DFT results

| Crystal | Space group | System | experiment | Functional | Remark | Result |
|---|---|---|---|---|---|---|
| MgAg2SnSSe3 | Cm | - | - | HSE06 | - | electron band mass 0.16 m_e |
| Al₃Mn₄Si | P4/mmm | +0.75% (001) biaxial strain | - | MACE-MPA-0 (machine-learned potential) | doubtful: it relaxed to a cell whose proportions differ from the given one's by over 8%; without LO-TO splitting | highest-frequency Γ mode without LO–TO splitting 280 1/cm |
| In₂Mg₆N | Fm-3m | - | - | MS0 | - | density of states within about 0.2 eV of the Fermi energy 0.439 states/eV per atom |
| PoSe₈Te₃ | C2 | - | - | rVV10 | - | formation energy from the elements -0.02 eV/atom |
| AsCu₃SSe₃ | R3m | - | - | PET-MAD-S 1.6 (machine-learned potential) | - | lowest optical-branch frequency at the BZ center (negative for an imaginary mode) 69.19 1/cm |
| C₃N₆Y₂ | C2/m | -2.4% (001) biaxial strain | - | r2SCAN | - | first-shell N bond distance (max.) 1.240 angstrom; out-of-plane strain normal to (001) 0.888 % |
| AlGe₃Ni₄ | Im-3m | - | - | RPA@r2SCAN | - | formation energy from the elements -0.13 eV/atom |
| AgCoScZn | Imm2 | - | - | r2SCAN | - | magnetic moment 0.28 μB per atom |
| ScAuO2 | R-3m | +3% biaxial strain in the (0001) plane, other dimensions held | - | HSE06 | - | calculated band gap 3.21 eV |
| C₆Si₄TaTi | P3m1 | +2.4% (10-10) biaxial strain | - | PET-OMAD-S (machine-learned potential) | - | atomic volume 11.8 Å3/atom |
| BiSbSeTe2 | P2/m | - | - | vdW-DF3-opt1 | - | alloy formation enthalpy from the R-3m parent compounds Sb₂SeTe₂ and Bi₂SeTe₂ 1.889 meV/atom |
| Cd₂O₃Zn | Cc | - | - | SevenNet-0 (machine-learned potential) | - | formation energy from the elements -1.17 eV/atom |
| Pb5C2Ge2Sn | R3m | - | - | r2SCAN | without LO-TO splitting | highest-frequency Γ mode without LO–TO splitting 507 1/cm |
| CuNi₂Sn | P4/mmm | - | CuNi2Sn (Fm-3m): volume = 13.05 Å³/atom (diffraction) | HSE06 | - | atomic volume 13.0 Å3/atom |
| Al₅Ni | C2/m | - | - | PBEsol | - | lowest optical-branch frequency at the BZ center (negative for an imaginary mode) 112.0 1/cm; electron-phonon coupling strength λ 0.376; mean free path of electrons at room temperature 11.45 nm |
| FePrSi | P4/nmm | - | - | PBEsol+SOC | - | density of states within about 0.2 eV of the Fermi energy 2.366 states/eV per atom; maximum spin magnetic moment on a single atom 1.814 μ_B; largest single-atom μ_orb (magnitude) 1.195 μ_B |